Simulation summary

Within DFT-PBE, Sr-122 (SrFe₂As₂) (space group #139) (remark: doubtful) is found to have a formation energy per atom of -0.54 eV/atom.

When Rb2TiCl6 (Fm-3m) is measured, the formation enthalpy is -1778 kJ/mol (powder, 298.15 K, National Bureau of Standards evaluation of solution calorimetry and decomposition pressures). Within DFT-PBEsol, K2PtCl6-type rubidium hexachlorotitanate is found to have a formation energy per atom of -1.90 eV/atom.

Experimentally, Ag2GeS3 (Cmc21) has a formation enthalpy of -198 kJ/mol, or -0.342 eV/atom (298 K, EMF). Ag₂GeS₃ (space group #36) was studied in DFT-PBEsol, where its formation energy per atom equals -0.23 eV/atom.

When AgO (P21/c) is measured, the formation enthalpy is -12 kJ/mol (at 298 K). Within MACE-MPA-0 (machine-learned potential), tetragonal silver(II) oxide (remark: doubtful: it relaxed to a cell whose proportions differ from the given one's by over 8%) is found to have a formation energy per atom of -0.17 eV/atom.

Hg₂STe (space group #160) was studied in DFT-PBE, where its formation energy per atom equals -0.13 eV/atom.

Within DFT (LDA), BiSbSeTe₂ (space group #6) (remark: doubtful: it includes the strain energy of another functional's geometry) is found to have a formation energy per atom of -0.20 eV/atom.

Within AM05, AgPSTe (space group #9) is found to have a formation energy per atom of 0.03 eV/atom.

Within DFT-PBEsol, MgCd3O4 (space group P-43m) is found to have a formation energy per atom of -1.40 eV/atom.

In experiments on Sb2Te3 (rhombohedral, R-3m), the formation enthalpy is -56.5 kJ/mol (298 K). antimony telluride (Sb₂Te₃) (space group #71) was studied in DFT (LDA) (remark: doubtful: it includes the strain energy of another functional's geometry), where its formation energy per atom equals -0.01 eV/atom.

Within DFT (LDA), a freestanding sheet of Sb₂SnTe₄ (space group #166) (1 ML) is found to have a formation energy per atom of -0.12 eV/atom.

Ge₂N₂O (space group #36) was studied in DFT-PBEsol (remark: doubtful: it includes the strain energy of another functional's geometry), where its formation energy per atom equals -0.59 eV/atom.

Ag₉AuIn₂ (space group #123) was studied in DFT (LDA) (remark: doubtful: it includes the strain energy of another functional's geometry), where its formation energy per atom equals -0.06 eV/atom.

Within MS2, GeO₄Sn (space group #113) (remark: doubtful: it includes the strain energy of another functional's geometry) is found to have a formation energy per atom of -1.83 eV/atom.

Al5PAs4 (space group I-4) was studied in DFT-PBEsol, where its formation energy per atom equals -0.46 eV/atom.

In experiments on MoB (phase not stated), the formation enthalpy is -88 kJ/mol, or -0.456 eV/atom. Within DFT (r2SCAN), CrB-type molybdenum monoboride is found to have a formation energy per atom of -0.51 eV/atom.

Within DFT-PBE, C₂SiW (space group #160) is found to have a formation energy per atom of 0.28 eV/atom.